First-principles data

crystal, space group, theory, bulk modulus of elasticity [GPa], measured
LaNbO4, Cmc21, r²SCAN, 120, LaNbO4 (C2/c): bulk modulus = 111 GPa (high-pressure study to 3.3 GPa)
TeSeO4, "Cc, No. 9", r²SCAN, 29.1, -
Zr2MoAl3, R-3m, r²SCAN, 137, -
CsGaH4, "Pnma, No. 62", r²SCAN, 9.6, -
Ba(OH)I, "Pnma, No. 62", r2SCAN+rVV10, 24.3, -
CsCl-type CsBr, -, r2SCAN+rVV10, 18.1, "bulk modulus = 15.8 GPa (295 K, average of room-temperature measurements in Landolt-Börnstein)"
Ca4Ti3O10, Pbca, r²SCAN, 165, -
La3TaO7, "P-1, No. 2", r²SCAN, 146, -